GGA-PBEsol predicts that Ga3SbAs2 (Imm2) has a volume of 25 Å³/atom.
GGA-PBEsol gives tetragonal HfSnSiGeO8 (I-4m2) a volume of 11 Å³/atom.
GGA-PBE gives CaCO3 (Pnma) (-1% uniaxial strain along [001]) a volume of 13 Å³/atom. Measurements on unstrained CaCO3 (Pnma) find a volume of 11.35 Å³/atom (diffraction).
GGA-PBEsol gives Si2GeSn (P-4m2) (-1% biaxial strain in the (110) plane) a volume of 24 Å³/atom.
GGA-PBEsol predicts that wurtzite zinc telluride has a volume of 28 Å³/atom. Experimentally, it has a volume of 27.59 Å³/atom (diffraction).
GFN1-xTB (tight binding) predicts that trigonal GeSi2 (P-3m1) (-2.4% strain applied along the [1-100] axis) has a volume of 22 Å³/atom.
MACE-MPA-0 (machine-learned potential) gives monoclinic ordered LiIn0.5Ga0.5O2 (C2/m) a volume of 10 Å³/atom.
GGA-PBE predicts that rhombohedral barium titanium oxide has a volume of 14 Å³/atom. Measurements on it find a volume of 12.84 Å³/atom (diffraction).